formula  symmetry  case  theory  remark  result  experimental value
ZnMgSi₂O₆  Cm  -  rigid-ion Morse (force field)  -  mean atomic volume 10.1 A^3/atom  -
SnGaY  P6̄2m  -  PBEsol  -  formation energy -0.60 eV/atom  -
ordered Ga₀.₂Al₀.₈N  Imm2  -  PBEsol  doubtful  electron effective mass 0.37 m₀  -
W  Im-3m  -4.5% biaxial strain in the (001) plane  PBE  -  theoretical density 19.93 g cm⁻³; avg. NN distance rNN 2.714 Å; shortest W–neighbor distance in the first coordination shell 2.714 Å; first-shell W bond distance (max.) 2.714 Å; lattice strain Δd/d0 of the (001) planes 4.282 %  unstrained W (Im-3m): density 19.3 g/cm³ (bulk)
Mo3SnS8  Imm2  -  rev-vdW-DF2  -  formation energy -0.71 eV/atom  -
rock-salt SrSe  -  biaxially strained by +3% in the (001) plane  GW (G0W0 from PBE)  -  theoretical Eg (direct) 4.127 eV  unstrained SrSe (NaCl structure, Fm-3m): smallest direct gap 4.47 eV (2 K, at X)
Ga₃Ta₂  P4/m  -  PBEsol  -  mean atomic volume 15.9 A^3/atom  -
RbF  Pm-3m  -  PBE  -  compression modulus 29 GPa  RbF (Fm-3m): bulk modulus 26.2 GPa
SnBeCTe  I2₁2₁2₁  -  LDA  doubtful  DOS within ~0.2 eV of EF 0.147 states/eV per atom  -
CdYRbN₂  Ima2  -  HSE06  -  theoretical band gap 1.10 eV  -
ordered In₀.₅Al₀.₅P  P3m1  -  PBEsol  -  mean atomic volume 22.8 A^3/atom  -
hexagonal BN  -  uniaxially strained by -1% along [112̄0]  rev-vdW-DF2  -  mean atomic volume 8.9 A^3/atom  unstrained BN (P63/mmc): volume 9.04 Å³/atom (diffraction)
D022 Al₃Ti  -  under an applied pressure of 3 GPa  EAM (force field)  doubtful: it relaxed to a cell whose proportions differ from the given one's by over 8%; without LO-TO splitting  maximum zone-center phonon frequency (no LO-TO splitting) 408 cm^-1  -
WMoSe4  -  sheet, on the lattice of WMoS4  LDA  -  theoretical band gap 1.33 eV  -
Al₂GaAs₃  Cc  -  PET-OMAD-S (machine-learned potential)  without LO-TO splitting  maximum zone-center phonon frequency (no LO-TO splitting) 349 cm^-1  -
Cd₂As₂O₇  Fd3̄m  -  MACE-MPA-0 (machine-learned potential)  -  lowest zone-centre optic mode frequency (negative when imaginary) 85.95 cm^-1  -